Calculations on Ca2Zn2SiGe (space group P-6m2) with HSE06 (remark: without LO-TO splitting) yield a highest phonon wavenumber at q = 0 (without LO–TO splitting) of 311 cm⁻¹. Calculations on HfTiCN (space group R3m) (at 7.5 GPa) with PET-OMat-S (machine-learned potential) (remark: without LO-TO splitting) yield a highest phonon wavenumber at q = 0 (without LO–TO splitting) of 692 cm⁻¹. With HSE12s, we obtain for awaruite (Ni₃Fe) (remark: without LO-TO splitting) a highest phonon wavenumber at q = 0 (without LO–TO splitting) of 305 cm⁻¹. Calculations on alpha-quartz GeO₂ (space group No. 152) ((0001)-plane biaxial strain: +3%) with r2SCAN (remark: without LO-TO splitting) yield a highest phonon wavenumber at q = 0 (without LO–TO splitting) of 950 cm⁻¹. In the lab, unstrained GeO2 (P3121) shows a highest zone-centre phonon of 960 cm⁻¹ (Raman). With HSE06, we obtain for tetragonal InGaAsP (space group No. 115) (remark: without LO-TO splitting) a highest phonon wavenumber at q = 0 (without LO–TO splitting) of 352 cm⁻¹. With PET-OMat-S (machine-learned potential), we obtain for Ti3RePd2 (space group P4/mmm) (remark: without LO-TO splitting) a highest phonon wavenumber at q = 0 (without LO–TO splitting) of 300 cm⁻¹. Calculations on Al3GaPAsSb2 (space group Amm2) with PBEsol (remark: without LO-TO splitting) yield a highest phonon wavenumber at q = 0 (without LO–TO splitting) of 379 cm⁻¹. With r2SCAN+D3(BJ), we obtain for trigonal Hf₃SSe₅ (space group No. 156) (at a pressure of 2 GPa) (remark: without LO-TO splitting) a highest phonon wavenumber at q = 0 (without LO–TO splitting) of 315 cm⁻¹. With HSE06, we obtain for cubic Mg-Zn-In compound MgZnIn (space group No. 216) (remark: without LO-TO splitting) a highest phonon wavenumber at q = 0 (without LO–TO splitting) of 200 cm⁻¹. With PBEsol, we obtain for hcp Ir (space group P63/mmc) (+1.2% biaxial strain in the (11-20) plane) (remark: without LO-TO splitting) a highest phonon wavenumber at q = 0 (without LO–TO splitting) of 191 cm⁻¹. With r2SCAN, we obtain for monoclinic Sn₅SSeTe₃ (space group No. 8) (fixed Ge₅SSeTe₃ cell) (remark: without LO-TO splitting) a highest phonon wavenumber at q = 0 (without LO–TO splitting) of 216 cm⁻¹. Calculations on orthorhombic Zn₃S₂Se (space group No. 36) with PBEsol (remark: without LO-TO splitting) yield a highest phonon wavenumber at q = 0 (without LO–TO splitting) of 327 cm⁻¹. Calculations on tetragonal Hf-Ti-Ru compound HfTi₂Ru₃ (space group No. 123) with PBEsol (remark: without LO-TO splitting) yield a highest phonon wavenumber at q = 0 (without LO–TO splitting) of 351 cm⁻¹. With PET-OMat-S (machine-learned potential), we obtain for trigonal Sc-Ir-Zn compound Sc₂Ir₃Zn (space group No. 164) (remark: without LO-TO splitting) a highest phonon wavenumber at q = 0 (without LO–TO splitting) of 269 cm⁻¹. Calculations on Y2ScInO (space group P4/mmm) with SevenNet-l3i5 (machine-learned potential) (remark: without LO-TO splitting) yield a highest phonon wavenumber at q = 0 (without LO–TO splitting) of 290 cm⁻¹. With PET-OMAD-S (machine-learned potential), we obtain for rhombohedral zinc indium oxide Zn₃In₂O₆ (space group No. 160) ((0001)-plane biaxial strain: +3%) (remark: without LO-TO splitting) a highest phonon wavenumber at q = 0 (without LO–TO splitting) of 614 cm⁻¹.